[DFT (r2SCAN)] Hf2Mn4Zn3C3 [Cmcm]: bulk modulus = 117 GPa
[DFT (r2SCAN)] γ′-TaCo3: bulk modulus = 251 GPa
[DFT (r2SCAN)] FePd2Te2 [P21/m]: bulk modulus = 72 GPa
[DFT (r2SCAN)] FeO2 [I-42d]: bulk modulus = 21 GPa
[DFT (r2SCAN)] La6FeRu [P21/m]: bulk modulus = 34 GPa
[r²SCAN+U] Co2Ti3V(PO4)6 [R3]: bulk modulus = 144 GPa
[DFT (r2SCAN)] Sc2Se3 [R-3c]: bulk modulus = 72 GPa
[r²SCAN+U+rVV10] Cu3SnO4 [C2/m]: bulk modulus = 114 GPa
[DFT (r2SCAN)] ScZn2 [P63/mmc]: bulk modulus = 92 GPa
[r²SCAN+U] Ba2Mn(OH)6 [P21/c]: bulk modulus = 44 GPa
[DFT (r2SCAN)] NbMn6Al6Si8 [I4mm]: bulk modulus = 180 GPa
[DFT (r2SCAN)] AlPO4 [P21]: bulk modulus = 17 GPa; vs measured: AlPO4 (α-quartz type, P3121): bulk modulus = 29.3 GPa (298 K, adiabatic, Hill average from single-crystal constants, ultrasonic pulse)
[DFT (r2SCAN)] Sc2Fe3Rh [R-3m]: bulk modulus = 133 GPa
[r²SCAN+rVV10] CdCo3S4 [P3m1]: bulk modulus = 69 GPa
[DFT (r2SCAN)] Ag5H2F12 [P21/c]: bulk modulus = 48 GPa
[DFT (r2SCAN)] LiMnAs [P4/nmm]: bulk modulus = 48 GPa
[DFT (r2SCAN)] Nb4Ni2C [Fd-3m]: bulk modulus = 220 GPa
[r²SCAN+rVV10] PtI2Br2 [Cmmm]: bulk modulus = 28 GPa
[DFT (r2SCAN)] Cr3S4 [I41/amd]: bulk modulus = 77 GPa
[DFT (r2SCAN)] alpha′-Ga2S3 [Cc]: bulk modulus = 38 GPa; vs measured: bulk modulus = 47 GPa (powder, high-pressure X-ray diffraction)
[DFT (r2SCAN)] Sr3Ge2O7 [I4/mmm]: bulk modulus = 152 GPa
[DFT (r2SCAN)] BaCoZnAs2 [Imma]: bulk modulus = 54 GPa
[DFT (r2SCAN)] Ni2Pt3 [P-3m1]: bulk modulus = 230 GPa
[DFT (r2SCAN)] Ta4CrSi3 [I4/mcm]: bulk modulus = 216 GPa